Simulation summary

PBEsol run on IrCo3Ni [Imm2, #44] finished: average volume per atom = 11 A^3/atom
PBEsol run on pseudowollastonite-type SrSiO3, +1.2% uniaxial strain along [010] finished: average volume per atom = 15 A^3/atom [measured: unstrained SrSiO3 (C2/c): volume = 14.87 Å³/atom (293 K, diffraction)]
PBEsol run on CuPo [F-43m, #216] finished: N(E) within ~0.2 eV of EF = 0.707 states/eV per atom, Fermi velocity averaged over the Fermi surface = 6.575 10⁵ m/s, G_VRH = 3.60 GPa, aggregate Young's modulus Y (VRH) = 10.59 GPa, elastic modulus C11 = 58.84 GPa, elastic modulus C12 = 56.03 GPa
r2SCAN run on TiSi3NbC5 [P3m1, #156], +1% uniaxial strain along [0001] finished: N(E) within ~0.2 eV of EF = 0.288 states/eV per atom, strain-induced change in total energy = 1.175 meV per atom, uniaxial normal stress (compression negative) = 3.497 GPa
MACE-MPA-0+D3(BJ) (machine-learned potential) run on chalcopyrite AgGaS2 [I-42d], +1.6% biaxial strain in the (100) plane finished: average volume per atom = 21 A^3/atom [measured: unstrained AgGaS2 (I-42d): volume = 21.30 Å³/atom (diffraction)]
PBEsol run on LaCe2In2 [Imm2, #44], -0.8% uniaxial strain along [100] finished: magnetic moment per atom = 0.2 μ_B/atom
PBEsol run on Na2ScRuO6 [Fm-3m, #225] finished: average volume per atom = 12 A^3/atom
PET-MAD-S 1.6 (machine-learned potential) run on Al3P2As [C2/m, #12], C2/m order finished: polycrystalline transverse sound velocity = 4.116 km/s, Debye temperature from elastic constants = 530.2 K
HSE06 run on SnBi4S7 [Cm], -4.5% uniaxial strain along [100], other dimensions held finished: calculated Eg = 0.8 eV
r2SCAN run on BiO2 [P42/mnm, #136], started as rutile finished: formation energy = -1.0 eV atom⁻¹
PET-OMat-S (machine-learned potential) run on FeCuO3 [R-3] finished: bulk elastic modulus = 175 GPa
PBEsol run on FeCuGa2 [P4/mmm, #123] finished: average volume per atom = 12 A^3/atom
GW (G0W0 from r2SCAN) run on Na3VTe4 [I-43m, #217] finished: calculated smallest direct gap = 1.111 eV
SevenNet-l3i5 (machine-learned potential) run on Ir3Ni3Cu [Cm] finished: average volume per atom = 13 A^3/atom
PBEsol run on A15 Ta3Au finished: average volume per atom = 17 A^3/atom [measured: volume = 17.78 Å³/atom (diffraction)]
r2SCAN run on YTaN2O [P3221, #154] finished: electron effective mass m* = 0.51 mₑ
PBEsol run on Lu4CO3 [Cmmm, #65], -3% biaxial strain in the (001) plane finished: N(E) within ~0.2 eV of EF = 0.238 states/eV per atom, strain-induced change in total energy = 28.19 meV per atom, average in-plane stress (σxx + σyy)/2 (tensile > 0) = -11.76 GPa
PET-OMat-S (machine-learned potential) run on Y2Ga3 [Cmcm] finished: bulk elastic modulus = 67 GPa
WC run on NiMo7 [P4/mmm, #123], on the lattice of TiMo7 finished: N(E) within ~0.2 eV of EF = 0.921 states/eV per atom
r2SCAN50 run on hexagonal CrSi2, +1% uniaxial strain along [11-20] finished: calculated Eg = 4.0 eV [measured: unstrained CrSi2 (P6222): band gap = 0.3 eV (approximate)]
r2SCAN+D3(BJ) run on Ca2NiO3Br [P4/nmm, #129] finished: ρ = 4.323 g/cm3, ⟨dNN⟩ = 2.157 Å, lattice parameter a = 3.701 Å, unit-cell edge length c = 14.96 Å, mean bond length between the Ni site and its 5 nearest neighbours = 1.878 Å
PBEsol+DMFT run on IrCo4Ni [P3m1, #156] finished: calculated Eg = 0.0 eV
HSE06+D3(BJ) run on TiWS2Se2 [P-3m1, #164] finished: N(E) within ~0.4 eV of EF = 0.145 states/eV per atom
LDA run on C28H22O2S4 [P21/c], at 1.5 GPa finished: calculated smallest direct gap = 1.223 eV
PBE0 run on Zn2SeTe [Cm, #8], on the lattice of Mn2SeTe finished: calculated Eg = 1.9 eV [measured: unstrained ZnSe0.5Te0.5 (alloy, F-43m): band gap = 2.3 eV]
PBEsol run on MgCo2Ge [P4/mmm, #123] finished: formation energy = -0.1 eV atom⁻¹
r2SCAN+D3(BJ) run on EuGe2-type BaSi2, +1.5% biaxial strain in the (11-20) plane, other dimensions held finished: N(E) within ~0.2 eV of EF = 0.266 states/eV per atom, Fermi velocity averaged over the Fermi surface = 5.710 10⁵ m/s
r2SCAN run on LaRhSi2 [Cmcm] finished: lattice parameter a = 4.334 Å, b = 16.96 Å, unit-cell edge length c = 4.202 Å, ρ = 6.408 g/cm3, ⟨dNN⟩ = 2.599 Å
HSE06 run on double perovskite La2FeCoO6 [R-3, #148] finished: calculated Eg = 3.0 eV
HSE06+D3 run on InSbTe3 [Cmc21] finished: calculated Eg = 0.4 eV
r2SCAN run on CSn4 [I41/amd] finished: ρ = 6.049 g/cm3, ⟨dNN⟩ = 2.503 Å, lattice parameter a = 4.153 Å, unit-cell edge length c = 31.00 Å, average first-shell bond length around the Sn site = 2.628 Å
r2SCAN run on HfSe2 [P42/nmc, #137] finished: electron effective mass m* = 0.46 mₑ